scheelite-type BaWO4 (space group I41/a, #88); derived from AMSET without the carriers' screening of phonons (r2SCAN's bands fitted to HSE06's, with spin-orbit coupling), and from the phonons' Boltzmann equation (r2SCAN+U); figure of merit zT at 900 K and optimal hole doping, with κl scaled from its 300 K value: 0.1204
Ca2 In1 Ni2 (space group Cmmm, #65); DFT (r2SCAN) (remark: the magnetic order is undecided); net magnetic moment μ: 0.04 μ_B/atom
Bi2 S5 Sr2 (space group P-3m1, #164); r2SCAN+rVV10; bulk elastic modulus: 40 GPa
Ag4 Ba1 Ge2 (space group R-3m, #166), temperature: 300; PET-MAD, anharmonic (SCPH), on a structure that the potential relaxed and DFT didn't; minimum static SCPH frequency in the supercell at 300 K with a machine-learning interatomic potential: 17 1/cm; static ω of the softest cell-doubling phonon (T = 300 K, SCPH, ML potential): 17 1/cm; anharmonicity score σ^A with quantum zero-point fluctuations at 300 K from SCPH using an MLIP: 0.34; SCPH phonon free energy at 300 K using a machine learning interatomic potential: -63.4 meV atom⁻¹; dynamical stabilization temperature (SCPH, machine-learned potential): 0.0 K; degree of anharmonicity σ at 300 K from SCPH with a machine-learning interatomic potential, neglecting zero-point vibrations: 0.34
Ca1 Ga1 (space group Cmcm, #63); linear response in r2SCAN; electron-phonon coupling constant λ: 0.60
Ca3 O6 W1 (space group P21/c, #14); DFT (r2SCAN); cell volume per atom: 12.8 Å^3/atom [experimental value: volume = 12.91 Å³/atom (diffraction)]
YMgIn (space group P-62m), (10-10) surface; DFT (r2SCAN); γ_surf: 1.20 J/m²
F2 O1 Se1 Tb2 (space group P63/m, #176); DFT (r2SCAN); maximum acousto-optic figure of merit M2 for longitudinal waves: 1.45 10⁻¹⁵ s³/kg; largest Brillouin scattering figure of merit n⁷p²/ρv: 61.0 10⁻⁹ m² s/kg; pressure coefficient of the mean refractive index: 3.63 10⁻³ per GPa; maximum stress-optic coefficient: 1.54 per TPa
Ru2TcGa (space group Fm-3m); DFT (r2SCAN); net magnetic moment μ: 0.00 μ_B/atom
Fe8Co2Ga (space group C2/m); DFT (r2SCAN); bulk elastic modulus: 175 GPa
Ga1 Li1 Mo2 O8 (space group P-1, #2); DFT (r2SCAN); ρ_calc: 4.21 g/cm3; E_hull (compound itself excluded from the hull): -5 meV atom⁻¹; cohesive energy: 5.36 eV atom⁻¹ [experimental value: Ga1 Li1 Mo2 O8 (phase not stated): density = 4.13 g/cm³ (single crystal)]
Ba2ZnIn7 (space group P-4m2); r2SCAN+rVV10, for the best-conducting or the mean polarisation (remark: above a zero of ε1 at 1.32 eV that is too damped to count); lowest plasmon energy for the electric field along the most conductive direction or averaged over directions: 10.62 eV
Bi2 Ca1 Te4 (space group R-3m, #166); HSEsol; calculated Eg^dir: 1.20 eV; bandgap calculated with spin–orbit coupling (SOC): 0.11 eV; ρ_calc: 6.83 g/cm3; E_hull (compound itself excluded from the hull): 25 meV atom⁻¹
ordered Hf0.875Zr0.125O2 (space group P1, #1); Boltzmann equation in r2SCAN; off-diagonal share of the lattice thermal conductivity at 300 K from r2SCAN Boltzmann transport: 6.86 %; highest-to-lowest directional ratio of lattice thermal conductivity κl at 300 K obtained by solving the BTE with r2SCAN force constants: 1.22; lowest directional κL at 300 K (r2SCAN, phonon BTE): 8.24 W/(m K); r2SCAN Boltzmann-equation mean phonon linewidth relative to frequency at 300 K: 1.73 %; average lattice thermal conductivity at 300 K from the Boltzmann transport equation with r2SCAN: 9.12 W/(m K); r2SCAN orientationally averaged lattice thermal conductivity κ_lat for 20 nm grains at 300 K: 3.59 W/(m K)
Al1 Ga1 Te3 (space group Cc, #9); first-order quasi-harmonic phonons in HSE06 (with r2SCAN's k-mesh correction); fraction of the positive contribution to thermal expansion canceled by modes with negative Grüneisen parameters at 300 K (HSE06): 0.00 %
Ba2 Na1 O1 (space group Cmme, #67); DFT (PBEsol); net magnetic moment μ: 0.00 μ_B/atom
O6 Sc1 V2 (space group P21, #4); r2SCAN+U (remark: the magnetic order is undecided); maximum local magnetic moment: 0.79 μB; net magnetization: 0.12 T; FM stabilisation energy against the most favourable competing order: 0.0 meV per magnetic atom
Ca3 N2 Sn2 (space group I4/mmm, #139); hybrid DFT (HSE06); ρ_calc: 4.57 g/cm3; E_hull (compound itself excluded from the hull): 14 meV atom⁻¹
perovskite DyVO3; r2SCAN+U; E_form: -3.32 eV atom⁻¹
MgHgSe2 (space group Pmn21); DFT (r2SCAN); κL along a at 300 K (BTE, r2SCAN): 1.24 W/(m K); κL along b at 300 K (r2SCAN, phonon BTE): 0.54 W/(m K); lattice thermal conductivity κL in the c direction at 300 K from the phonon BTE with the r2SCAN functional: 0.89 W/(m K); Λ50 at 300 K (phonon BTE, r2SCAN): 9.3 nm; directionally averaged lattice thermal conductivity κl at 300 K for a monoisotopic composition (Peierls–Boltzmann equation, r2SCAN): 0.90 W/(m K); proportion of the scattering of heat-conducting phonons due to four-phonon processes at 300 K with the r²SCAN meta-GGA: 34.4 %
N4 Y1 Zr3 (space group Pm-3m, #221); DFT (r2SCAN); ρ_calc: 6.90 g/cm3; E_hull (compound itself excluded from the hull): 51 meV atom⁻¹; cohesive energy: 6.96 eV atom⁻¹; density of states at the Fermi energy: 0.28 per eV per atom
As3 Bi1 Te6 (space group R3m, #160), gap: HSE06, wavelength: 193, thickness: 500; an independent-particle absorption spectrum (r2SCAN, shifted to HSE06's gap); calculated optical absorption edge minus bandgap: 0.05 eV; n at 193 nm: 0.94; birefringence at a wavelength of 193 nm: 0.450
Eu1 H6 Ir1 Na1 (space group F-43m, #216); DFT (r2SCAN); cell volume per atom: 11.1 Å^3/atom
Al1 Se1 Si1 (space group R-3m, #166); r2SCAN+D4; E_form: -0.57 eV atom⁻¹